Computed values

crystal  symmetry  system  theory  calculated energy gap [eV]  observed
MgY₂Cu  P4mm, no. 99  with the lattice vectors of MgY₂Ag  LAK  0.00  -
PtAg₃  Pm-3m, no. 221  uniaxially strained by +2% along [001]  DFT (PBEsol)  0.00  -
In₃Ga₃As₄Sb₂  P3m1, no. 156  -  HSE06 hybrid DFT  0.00  -
TlSbF₆  C2/m, no. 12  -  HISS  5.96  -
NbIrLi  P-62m, no. 189  with the lattice vectors of NbIrZn  HSE12s  0.00  -
chalcopyrite AgAlS2  I-42d  -  HSE06 hybrid DFT  2.85  band gap = 3.13 eV (single crystal, room-temperature gap)
YGe2TaO8  I-4m2  on the lattice of ScGe2TaO8  DD-r2SCANH+SOC  6.43  -
ordered Zr₀.₅Ti₀.₅NiCuIn  P-4m2, no. 115  -  DFT-LDA  0.00  -
AlNb₂Ru₃  P4/mmm, no. 123  -  BEEF-vdW  0.00  -
LaGaSi  C2/m, no. 12  -  HSE06 hybrid DFT  0.00  -
YLuVAsO8  I-4m2  -  DFT (PBEsol)  3.41  -
KLiMgSe₂  I-4m2, no. 119  -  HSE06 hybrid DFT  3.39  -
cubic LaOF  F-43m, no. 216  -  HSE06 hybrid DFT  6.62  -
PbHg₂MgTe₂S₂  C2, no. 5  -  HSE06 hybrid DFT  1.84  -
YScV₂O₈  I-4m2, no. 119  -  DFT-LDA  2.63  -
Cd3S2Se  Pmn21  -  TASK  2.17  -
alpha-TeO2  P41212  -  AM05  2.99  optical gap = 3.69 eV (from a Tauc plot for an indirect gap, at room temperature, by diffuse reflectance, on a powder)
YRh₂Sn  I4/mmm, no. 139  under +1.5% shear between [110] and [001]  HISS  0.00  -
HfLi  P4/nmm  -  DFT (PBEsol)  0.00  -
CuCd₂GaSe₄  I-42m, no. 121  with the lattice vectors of CuHg₂GaSe₄  GW (G0W0@r2SCAN)  0.74  -
PdNiSi₂  P4/mmm, no. 123  with the lattice vectors of PdNiGa₂  HSE06 hybrid DFT  0.00  -
Mg₄Co  I4/m, no. 87  -  r2SCAN meta-GGA  0.00  -
MgCu₄In  F-43m, no. 216  -  DFT (PBEsol)  0.00  -
cubic AlN  F-43m, no. 216  pressure: 6 GPa  GLLB-SC  5.99  AlN (zincblende, F-43m) at ambient pressure: band gap = 5.4 eV (298 K)